NaBi (P4/mmm): calculated and measured properties

Band gap
- calculated, LDA: 0.00 eV
- calculated, PBEsol: 0.00 eV
- calculated, PBE: 0.00 eV
- calculated, HSE06: 0.00 eV
- calculated, r2SCAN+rVV10: 0.00 eV
- calculated, PBE+D3: 0.00 eV
- calculated, optB88-vdW: 0.00 eV
- calculated, revPBE: 0.00 eV
- calculated, AM05: 0.00 eV
- calculated, rev-vdW-DF2: 0.00 eV
- calculated, r2SCAN+SOC: 0.00 eV
- calculated, r2SCAN: 0.00 eV
- calculated, vdW-DF2: 0.00 eV
- calculated, LDA+SOC: 0.00 eV
- experiment: 0 eV (a metal, no gap)

Debye temperature
- calculated, r2SCAN+rVV10: 165 K
- calculated, optB88-vdW: 162.1 K
- calculated, SevenNet-0 (machine-learned potential): 117.6 K
- calculated, PBEsol: 172 K
- calculated, PBE: 162.6 K
- calculated, r2SCAN+SOC: 147 K
- calculated, PW91: 163.6 K
- calculated, PET-OMAD-S (machine-learned potential): 161.7 K
- experiment: 140 K (tetragonal, calorimetric, low-temperature heat capacity)

Electron-phonon coupling
- calculated, PBEsol + SOC: 0.47
- calculated, linear response in PBEsol: 0.88
- experiment: 0.62 (tetragonal, by McMillan's formula, heat capacity with McMillan formula)

Formation energy
- calculated, r2SCAN+rVV10: -0.387 eV/atom
- calculated, optB88-vdW: -0.323 eV/atom
- calculated, PBEsol: -0.314 eV/atom
- calculated, PBE+D3: -0.301 eV/atom
- calculated, r2SCAN: -0.387 eV/atom
- calculated, MACE-MPA-0 (machine-learned potential): -0.324 eV/atom
- calculated, SevenNet-l3i5 (machine-learned potential): -0.313 eV/atom
- calculated, SCAN: -0.375 eV/atom
- calculated, vdW-DF-cx: -0.323 eV/atom
- calculated, AM05: -0.315 eV/atom
- calculated, PET-MAD-S 1.6 (machine-learned potential): -0.392 eV/atom
- calculated, PET-OMat-S (machine-learned potential): -0.289 eV/atom
- calculated, PET-OMAD-S (machine-learned potential): -0.316 eV/atom
- calculated, PBE: -0.307 eV/atom
- experiment: -15.6 kcal/mol, or -0.338 eV/atom (formation enthalpy, 298 K)
- experiment: -63.5 kJ/mol, or -0.329 eV/atom (formation enthalpy, powder)

Density
- calculated, PBE: 6.617 g/cm³
- calculated, vdW-DF-cx: 6.83 g/cm³
- calculated, r2SCAN: 6.82 g/cm³
- calculated, PBEsol: 6.93 g/cm³
- calculated, r2SCAN+rVV10: 6.95 g/cm³
- experiment: 6.65 g/cm³ (X-ray)

Lattice constant c
- calculated, r2SCAN: 4.838 Å
- calculated, PBE: 4.91 Å
- calculated, PBEsol: 4.844 Å
- experiment: 4.81 Å (NaBi type)
- experiment: 4.8 Å (powder)

Superconducting temperature
- calculated, PBEsol + SOC: 0.37 K
- calculated, PBEsol + SOC, by Allen and Dynes formula: 0.42 K
- calculated, anisotropic Eliashberg theory in PBEsol: 4.2 K
- calculated, PBEsol + SOC, by McMillan's formula: 0.41 K
- calculated, isotropic Eliashberg theory in PBEsol: 2.5 K
- experiment: 2.2 K (half of normal resistance lost)
- experiment: 2.22 K

Lattice constant a
- calculated, r2SCAN: 3.414 Å
- calculated, PBEsol: 3.387 Å
- calculated, PBE: 3.443 Å
- experiment: 3.467 Å (tetragonal)
- experiment: 3.47 Å (NaBi type)